[r²SCAN] In2Al4As5P (No. 156): incompressibility = 71 GPa
[PBEsol] Cs2SnF6 (Fm-3m): incompressibility = 15 GPa
[PET-MAD-S 1.6 (machine-learned potential)] Cu4Ag2Al9 (No. 2): incompressibility = 98 GPa
[rVV10] TiS2 (P42/nmc): incompressibility = 25 GPa; vs observed: TiS2 (P-3m1): bulk modulus 45.9 GPa (by x-ray diffraction under pressure)
[PET-OMat-S (machine-learned potential)] Nb8Re (No. 139): incompressibility = 186 GPa
[r²SCAN] TiV2AlC2 (No. 194): incompressibility = 200 GPa
[MACE-MPA-0 (machine-learned potential)] antifluorite lithium sulphide (No. 225): incompressibility = 38 GPa; vs observed: bulk modulus 41 GPa
[PBEsol] Hf4BO3 (No. 221), using the Hf4BN3 cell parameters: incompressibility = 219 GPa